First-principles data

1. gallium sulfide (Ga2S3) (R3m, #160): DD-r²SCANH with spin-orbit coupling excess of the least direct gap over the band gap by DD-r2SCANH 0.33 eV
2. thallium platinum selenide (TlPt2Se3) (P-3m1, #164): r²SCAN+rVV10 magnetic moment 0.0 μB/atom
3. K2EuNbO4S (P4/nmm): DFT-PBEsol energy to lift an f electron into the empty bands, in the Hubbard-I limit 8.3 eV
4. PtBr4 (P2/c): DFT-HSE06 theoretical band gap 1.9 eV
5. intermetallic SrIr2 (P63/mmc, #194): DFT-r2SCAN bulk modulus 161 GPa, shear modulus 62 GPa, Young's modulus 166 GPa [lab value: SrIr2 (cubic Laves phase C15 (MgCu2 type), Fd-3m): bulk modulus 148.7 GPa]
6. hafnium aluminum nitride (Hf5Al3N) (P63/mcm, #193): DFT-r2SCAN density 10.33 g/cm³, energy above competing phases 47 meV/atom, cohesive energy 6.01 eV/atom, states at Fermi level 0.56 per eV per atom
7. mercury sulfide (HgS) (R3m, #160): DFT-PBE formation energy -0.1 eV/atom [lab value: HgS (phase not stated): formation enthalpy -58.2 kJ/mol (298 K)]
8. lithium gallium silicide (LiGaSi) (P63mc, #186): DFT-r2SCAN density 3.59 g/cm³, cohesive energy 3.27 eV/atom, states at Fermi level 0.016 per eV per atom
9. yttrium rhodium silicide (Y6Rh3Si5) (Cm, #8): DFT-r2SCAN magnetic moment 0.0 μB/atom
10. barium calcium phosphide (BaCa2P2) (P-3m1, #164): diffusion Monte Carlo on cohesion (with LDA's fixed nodes, against r²SCAN+rVV10) correction by diffusion Monte Carlo to the cohesive energy -0.30 eV per atom
11. CsNO2 (P3121, #152): r²SCAN+rVV10 formation energy -1.0 eV/atom [lab value: CsNO2 (Pm-3m): formation enthalpy -85 kcal/mol, or -0.921 eV/atom (298 K)]
12. cadmium gold indium selenide (Cd2AuInSe4) (I-4, #82): DFT-HSE06 theoretical least direct gap 0.59 eV